First-principles data

Zn₃Mn (R3̄m) by DFT-LDA (remark: not the ground state) => total magnetic moment per atom 0.4 Bohr magnetons per atom
Ni₆CoO₈ (I4/mmm) by r²SCAN => total magnetic moment per atom 0.0 Bohr magnetons per atom
Ru₂LaNaO₆ (Amm2), (001)-plane biaxial strain: +2% by GGA-PBE => total magnetic moment per atom 0.1 Bohr magnetons per atom
NiFe (P-6m2) by GGA-PBE => total magnetic moment per atom 1.5 Bohr magnetons per atom [lab value: NiFe (alloy, Fm-3m): saturation moment per atom = 1.64 μB (magnetic induction)]